{"compound": "BeCu2", "space_group": "I4/mmm", "method": "SCAN+rVV10", "N(E) within ~0.2 eV of EF [states/eV per atom]": 0.247, "isotropically averaged Drude plasma energy [eV]": 8.861, "bare in-plane plasma frequency ωp,ab [eV]": 9.226, "bare c-axis plasma frequency ωp,c [eV]": 8.082, "mean ρ0 × λ over crystal directions [10⁻¹⁶ Ω m²]": 7.024, "basal-plane ρλ [10⁻¹⁶ Ω m²]": 6.465}
{"compound": "Ag2CaPb2Sc", "space_group": "P-3m1", "system": "cell parameters taken from CaScCu2Pb2", "method": "HSE06", "remark": "without LO-TO splitting", "highest-frequency Γ mode without LO–TO splitting [1/cm]": 218}
{"compound": "GeLa3", "space_group": "I4/mmm", "method": "BEEF-vdW", "E_f [eV atom⁻¹]": -0.34}
{"compound": "As2CdHf", "space_group": "R-3m", "method": "SevenNet-l3i5 (machine-learned potential)", "C44 [GPa]": 10.76, "ν_VRH": 0.382, "speed of sound (longitudinal, polycrystalline) [km/s]": 3.333, "S-wave velocity of the polycrystalline material [km/s]": 1.456, "elastic Debye temperature θD [K]": 174.3}
{"compound": "Ag4V3", "space_group": "P6/mmm", "system": "cell parameters taken from V3Pd4", "method": "vdW-DF-cx", "N(E) within ~0.2 eV of EF [states/eV per atom]": 0.824}
{"compound": "Al2Ga2SSe4Te", "space_group": "Pm", "method": "PBEsol+D3(BJ)", "remark": "doubtful", "CBM effective mass [m0]": 0.41}
{"compound": "C2Sc2Ti", "space_group": "C2/c", "system": "cell parameters taken from Sc2VC2", "method": "PBEsol", "remark": "doubtful", "room-temperature resistivity [μΩ·cm]": 52.9}
{"compound": "LaO8V2Y", "space_group": "I-4", "system": "-1% isotropic strain within the (100) plane", "method": "r2SCAN", "atomic volume [Å^3/atom]": 12.5}
{"compound": "N2SrZn2", "space_group": "P-3m1", "method": "HSE06", "computed band-gap energy [eV]": 1.63, "measured": "band gap = 1.6 eV (powder)"}
{"compound": "AlRuTi", "space_group": "I4mm", "method": "TM", "N(E) within ~0.2 eV of EF [states/eV per atom]": 0.790, "average electron speed at the Fermi level [10⁵ m/s]": 2.078, "spin polarization P close to the Fermi level [%]": -2.13, "largest atomic spin magnetic moment [μ_B]": 0.468}
{"compound": "LiNi4Sb", "space_group": "F-43m", "method": "PBEsol", "ν_VRH": 0.353, "speed of sound (longitudinal, polycrystalline) [km/s]": 5.122, "S-wave velocity of the polycrystalline material [km/s]": 2.441, "elastic Debye temperature θD [K]": 351.9}
{"compound": "γ′-GaNi3", "method": "LDA", "magnetic moment per atom [Bohr magnetons per atom]": 0.15, "measured": "GaNi3 (Pm-3m): saturation moment per atom = 0.029 μB (doped with 0.1 at.% Fe; printed per Fe atom, magnetization)"}
{"compound": "Br6In2KLa", "space_group": "R3", "system": "cell parameters taken from KYIn2Br6", "method": "r2SCAN+rVV10", "computed smallest valence-to-conduction band gap at the same k-point [eV]": 3.257}
{"compound": "LiZn2ScSe4", "space_group": "I-42m", "system": "at 1 GPa", "method": "r2SCAN", "atomic volume [Å^3/atom]": 23.8}
{"compound": "C3GeSi4", "space_group": "P-43m", "system": "+1% isotropic strain within the (001) plane", "method": "r2SCAN", "D_calc [g/cm3]": 3.580, "mean nearest-neighbor separation [Å]": 2.002, "minimum first-shell coordination distance d_min of C [Å]": 1.972, "longest center-to-vertex distance in the C coordination polyhedron [Å]": 1.976, "relative change in the (001) interplanar spacing [%]": -0.688}
{"compound": "CaAg2Se2", "space_group": "P-3m1", "method": "AK13", "CBM effective mass [m0]": 0.25}
{"compound": "Na2P2Th", "space_group": "P-3m1", "method": "PBEsol", "static dielectric constant": 21.5}
{"compound": "F6SrZn2", "space_group": "P-31m", "system": "under uniaxial strain of +1% in the [1-100] direction", "method": "r2SCAN", "lattice parameter a [Å]": 5.342, "lattice constant c [Å]": 5.194, "D_calc [g/cm3]": 4.330, "mean nearest-neighbor separation [Å]": 2.073, "minimum first-shell coordination distance d_min of F [Å]": 2.025, "longest center-to-vertex distance in the F coordination polyhedron [Å]": 2.034}
{"compound": "N5Ta2VZr2", "space_group": "P-6m2", "method": "LDA", "remark": "doubtful: it includes the strain energy of another functional's geometry", "E_f [eV atom⁻¹]": -1.56}
{"compound": "Al3GaIn2P6", "space_group": "P3m1", "method": "r2SCAN", "reciprocal of the direction-averaged inverse hole effective mass [m0]": 0.352}
{"compound": "SrZn5", "space_group": "P6/mmm", "method": "vdW-DF2", "atomic volume [Å^3/atom]": 21.7, "measured": "SrZn5 (Pnma): volume = 19.59 Å³/atom (diffraction)"}
{"compound": "CMgScSnTi", "space_group": "Pmmm", "method": "SevenNet-0 (machine-learned potential)", "atomic volume [Å^3/atom]": 17.0}
{"compound": "MoPt4", "space_group": "I4/m", "system": "-1% isotropic strain within the (001) plane", "method": "MEAM (force field)", "lowest zone-center optical phonon frequency (negative if imaginary) [1/cm]": 108.1}
{"compound": "MgHg3S2Te2", "space_group": "R3m", "system": "-2% biaxial strain in the (0001) plane", "method": "HSE06", "atomic volume [Å^3/atom]": 29.3}
{"compound": "Si2Ti2V", "space_group": "P4/mbm", "method": "HSE06", "N(E) within ~0.2 eV of EF [states/eV per atom]": 0.349}
{"compound": "Co2MnMo", "space_group": "P4/mmm", "method": "PBEsol+SOC", "computed band-gap energy [eV]": 0.00}
{"compound": "Ag2HgSSiTe3", "space_group": "Cm", "method": "r2SCAN", "remark": "without LO-TO splitting", "highest-frequency Γ mode without LO–TO splitting [1/cm]": 520}
{"compound": "Pd3SnSe5", "space_group": "R3", "method": "MACE-MPA-0 (machine-learned potential)", "bulk modulus K [GPa]": 57}
{"compound": "CuNi2Zn", "space_group": "C2/m", "method": "r2SCAN", "N(E) within ~0.2 eV of EF [states/eV per atom]": 0.622, "average electron speed at the Fermi level [10⁵ m/s]": 4.562, "spin polarization P close to the Fermi level [%]": -21.82, "largest atomic spin magnetic moment [μ_B]": 0.293}
{"compound": "Sb4S5", "space_group": "P21", "method": "r2SCAN+D3(BJ)", "computed band-gap energy [eV]": 1.63}
{"compound": "N2TaTi", "space_group": "P321", "method": "PET-OMAD-S (machine-learned potential)", "lowest zone-center optical phonon frequency (negative if imaginary) [1/cm]": 152.7}
{"compound": "RbTlIn2Se2", "space_group": "P-1", "method": "PBEsol", "mean Tl–neighbor distance (14 nearest neighbors) [Å]": 3.718}